DFT results

Q: What does DFT (r2SCAN) give for NaAlP2S6 (space group Fdd2) (at 300 K)?
A: The cutoff frequency for 50% of the phonon heat transport is 41 cm^-1 and the cutoff frequency for 90% of the phonon heat transport is 96 cm^-1.

Task: estimate the HSE06 with spin–orbit coupling result for holes in SrGa2As2 (space group P2/m).
Answer: Seebeck coefficient at 900 K and a carrier concentration of 1e+18 cm⁻³ 486 uV/K, Seebeck coefficient at 900 K and a carrier concentration of 1e+19 cm⁻³ 349 uV/K and Seebeck coefficient at 900 K and a carrier concentration of 1e+20 cm⁻³ 161 uV/K

Q: What does DFT (r2SCAN) give for TiP2 (space group Pnma)?
A: The average linear thermal expansion coefficient at 100 K is 3.8 ppm/°C, the average linear thermal expansion coefficient at 200 K is 8.5 ppm/°C, the average linear thermal expansion coefficient at room temperature is 10.1 ppm/°C, the average linear thermal expansion coefficient at 400 K is 10.8 ppm/°C, the average linear thermal expansion coefficient at 500 K is 11.2 ppm/°C and the average linear thermal expansion coefficient at 700 K is 11.5 ppm/°C.

In experiments on CdP2 (Pna21), the volume is 23.07 Å³/atom (diffraction).
Task: estimate the DFT (r2SCAN) result for CdP$_{2}$ (space group I4$_{1}$22).
Answer: atomic volume 22.4 Å^3/atom